Simulation summary

Formula; Symmetry; Case; Method; E_vac − E_F [eV]; experimental value
(0001)-oriented Ge surface; P6₃/mmc, #194; slab thickness = 12.4 Å; DFT (PBEsol); 4.12; Ge (Fd-3m): work function 4.73 eV (photoelectric)
Pd; Fm-3m; (111) surface, 17.9 Å film; DFT (r2SCAN); 5.21; work function 5.67 eV ((111) face, from a review of measurements)
(110)-oriented PtNiSi₂ surface; P4mm, #99; slab thickness = 4.6 Å; DFT (LDA); 5.19; -
(0001)-oriented CdIn₃ surface; P6₃/mmc, #194; slab thickness = 10.8 Å; DFT (PBE); 3.82; -
SnBi; -; (001) film, about 10 Å thick, with Al for the outermost Sn; DFT (r2SCAN); 4.26; -
ordered W₀.₅Mo₀.₅Si₂; -; slab model of the (100) surface, approximately 8 Å in thickness, {001}-oriented in the parent tetragonal frame, arsenic in place of the outermost silicon; SCAN; 4.86; -
TaNb3V2C6; C2/m; (100) surface, 4.6 Å film; DFT (r2SCAN); 4.20; -
(110)-oriented Co₂Cu₂Al surface; Imm2, #44; slab thickness = 6.2 Å; DFT (LDA); 4.93; -
TiSnS₄; P2/m, #10; two-dimensional structure, thickness of 3 layers; PBE+D3(BJ); 6.32; -
W2C; Pbcn; (010) surface, 6.0 Å film; RPBE; 3.83; W2C (phase not stated): work function 4.58 eV (thermionic emission)
TaNbW2Si8; Cmm2; (010) surface, 12.0 Å film; DFT (PBE); 4.39; -
TaGe₂; -; slab model of the (0001) surface, ~11 Å thick, outermost Ge replaced by As; DFT (PBE); 4.28; -
(100)-oriented TiNbGe₂Si₂ surface; C2, #5; slab thickness = 4.3 Å; DFT (PBEsol); 4.46; -
(10-10)-oriented Ti₃CN₂ surface; P-3m1, #164; slab thickness = 10.4 Å; DFT (PBEsol); 3.86; -
HfTi2N3; Immm; (001) surface, 9.3 Å film; RPBE; 2.89; -
(110)-oriented MoSi2-type Au₂Al surface; -; slab thickness = 11.7 Å; DFT (PBE); 4.64; -